Computed values

Within HSE06, Hg3Cd5S7Se (space group P3m1) is found to have a density of 5.820 g/cm³, a mean distance to the nearest neighbour of 2.564 Å, a lattice constant a of 4.200 Å, a lattice constant c of 27.41 Å and a mean distance from the Cd site to its 4 nearest neighbours of 2.573 Å.
Within SCAN, silver pyrosilicate (space group P2/c) (remark: doubtful: the cell may not be fully relaxed) is found to have a median energy of the optical transitions of 5.705 eV.
YScCO (space group P63mc) was studied in SevenNet-l3i5 (machine-learned potential) (remark: without LO-TO splitting), where its top optical phonon equals 558 cm-1.
GaPbBi2 (space group Fm-3m) was studied in PBEsol (remark: without LO-TO splitting), where its top optical phonon equals 75 cm-1.
Sc5Sb4Se (space group I4/m) was studied in WC, where its density of states within about 0.2 eV of the Fermi level equals 0.281 states/eV per atom.
Within r2SCAN, V2AgO6 (space group P-1) is found to have a calculated band gap of 0.52 eV.
Within HSE06, SnPb4S5 (space group R-3m) is found to have a calculated smallest direct gap of 0.612 eV.
YTaN2O (space group Pmc21) (at 5 GPa) was studied in r2SCAN (remark: doubtful), where its mean electron mass equals 0.98 m_e.
Mn2PtCu8 (space group C2/m) was studied in r2SCAN (remark: not the ground state), where its net moment equals 0.76 μB/atom.
Nb6AlAu (space group Pm-3) was studied in PBEsol+DMFT, where its largest lasting moment of a d shell in the paramagnet equals 0.212 μB, its largest instantaneous moment of a d shell equals 1.753 μB and its mass enhancement of the quasiparticles equals 1.164.
As measured, MoF3 (rhombohedral VF3 type, R-3c) has an ordered moment of 3 μB (for Mo, approximate, neutron diffraction). molybdenum trifluoride (space group Pm-3m) was studied in r2SCAN, where its largest spin moment on one atom equals 2.596 μB.
Experiment gives Na2C2 (I41/acd) a formation enthalpy of 17.16 kJ/mol (powder, 298.15 K, National Bureau of Standards selected value from thermochemical measurements). Within PET-OMat-S (machine-learned potential), NaC (space group Immm) is found to have an energy of formation of 0.15 eV/atom.
In2PbFeCl6 (space group R-3) (-2.4% uniaxial strain along [11-20], other dimensions held) was studied in MS-B86bl, where its net moment equals 0.40 μB/atom.
Within MS-PBEl, Ti4GaSiC2 (space group P-6m2) (remark: doubtful: it includes the strain energy of another functional's geometry) is found to have an energy of formation of -0.81 eV/atom.
CuAl4Sb4Te (space group Cm) was studied in PBEsol, where its density of states within about 0.2 eV of the Fermi level equals 0.312 states/eV per atom.
Within HSE06, Sr2AuAsO6 (space group C2/m) is found to have a calculated band gap of 3.26 eV.
Within PBEsol+DMFT, Mn2Co3In (space group Cmmm) is found to have a largest lasting moment of a d shell in the paramagnet of 3.316 μB and a largest instantaneous moment of a d shell of 3.523 μB.
Zr6RuC (space group P-1) was studied in PBEsol, where its bulk modulus equals 119 GPa.
Within HSE06, HgZnSeTe (space group Pmn21) (+0.5% uniaxial strain along [100]) is found to have a calculated smallest direct gap of 0.581 eV.
ordered Zr0.75Ti0.25Bi (space group P3m1) was studied in LDA+SOC, where its density of states within about 0.2 eV of the Fermi level equals 0.631 states/eV per atom.
Within r2SCAN, Ta2Se3 (space group P21/m) (+0.75% biaxial strain in the (100) plane) is found to have a longest distance from Se to its first shell of neighbours of 3.093 Å and a strain normal to the (100) plane of -0.484 %.
Within r2SCAN, RbCo2Se2 (space group I4/mmm) (remark: doubtful: it relaxed to a cell whose proportions differ from the given one's by over 8%) is found to have a calculated band gap of 0.00 eV.
Within SG4, Ge5C (space group Fmmm) (on the lattice of Si5C) is found to have a density of states within about 0.4 eV of the Fermi level of 0.161 states/eV per atom.
Sr4Bi2Se (space group I4/mmm) was studied in r2SCAN (remark: without LO-TO splitting), where its top optical phonon equals 260 cm-1.
Within r2SCAN, In3S4 (space group Cmmm) (-3% uniaxial strain along [010], other dimensions held) is found to have a mean distance to the nearest neighbour of 2.598 Å, a shortest distance from S to its first shell of neighbours of 2.589 Å and a longest distance from S to its first shell of neighbours of 2.733 Å.
Within PBEsol, La2CoPt3Ge4 (space group P-4m2) (spins ferromagnetic) is found to have a density of states within about 0.4 eV of the Fermi level of 0.547 states/eV per atom, a spin polarisation near the Fermi level of -2.24 % and a largest spin moment on one atom of 0.983 μB.
Sc2Pd6B (space group Fm-3m) was studied in r2SCAN, where its calculated band gap equals 0.00 eV.
Within HSE06+D3(BJ), C9H7P3 (space group P-1) is found to have a mean electron mass of 1.31 m_e.
Within PET-OMat-S (machine-learned potential), HfPdMn (space group I4mm) (remark: not the ground state) is found to have an energy of formation of -0.32 eV/atom.
Within HSE06, InGaWO6 (space group P-31c) is found to have an energy of formation of -1.91 eV/atom.
B2 lead selenide (at 2 GPa) was studied in PBEsol, where its mean Fermi velocity equals 5.447 10⁵ m/s.
Within PET-OMat-S (machine-learned potential), BaLaAlO4 (space group I4mm) is found to have a shear modulus (Hill average) of 70.18 GPa, a Young's modulus (Hill average) of 178.6 GPa, an elastic constant C11 of 211.7 GPa, an elastic constant C12 of 91.55 GPa, an elastic constant C13 of 93.62 GPa and an elastic constant C33 of 198.5 GPa.